## Mn7FeNi8 [Fmmm], -0.5% uniaxial strain parallel to [100]
PET-OMat-S (machine-learned potential) results
remark: doubtful: it relaxed to a cell whose proportions differ from the given one's by over 8%
cell volume per atom: 12 Å³/atom

## CdMnSe2 [Pm], +2% biaxial strain in the (100) plane
r²SCAN results
lattice parameter along the a axis: 7.215 Å
cell length b: 4.344 Å
lattice constant c: 7.491 Å
crystal density: 4.896 g/cc
mean nearest-neighbour (NN) spacing: 2.580 Å
minimum first-shell distance around Cd: 2.646 Å

## Y2Sc3N5 [R-3m], -1.5% biaxial strain in the (10-10) plane
PBEsol results
energy relative to the unstrained structure: 7.944 meV per atom
average in-plane stress (tensile positive): -6.810 GPa

## K2SnCl6 [Fm-3m], -1.2% uniaxial strain parallel to [110]
HSE06 results
calculated E_gap: 3.6 eV

## TlBiTe2 [R-3m]
HSE06@PBE results
calculated E_gap: 0.7 eV

## Sc3RuIr2P3 [Amm2], ε_biax = +1% in the (010) plane
LDA results
cell volume per atom: 15 Å³/atom

## Pb2SnTiO6 [Fm-3m], under 1.5 GPa pressure
PBEsol results
harmonic average of the effective mass of holes over crystal directions: 0.536 m_0

## SnGeTi2O8 [P3]
PBEsol+U results
calculated E_g^dir: 3.678 eV

## WC-type MoN [P-6m2]
LDA results
cell volume per atom: 10 Å³/atom
observed: MoN (P63mc): volume 10.01 Å³/atom (diffraction)

## Ir2TlGe2 [P-3m1]
PBEsol results
crystal density: 13.56 g/cc
mean nearest-neighbour (NN) spacing: 2.482 Å
lattice parameter along the a axis: 4.606 Å
lattice constant c: 4.891 Å
mean distance d_avg of the 5 nearest atoms from the Ge site: 2.669 Å

## NbTiGe2 [Pmmm]
PBE results
average DOS within approximately ±0.4 eV of the Fermi level: 0.598 states/eV per atom

## CaCdF4 [P4/mmm], ε_biax = +0.8% in the (100) plane
HSE06 results
calculated E_gap: 6.1 eV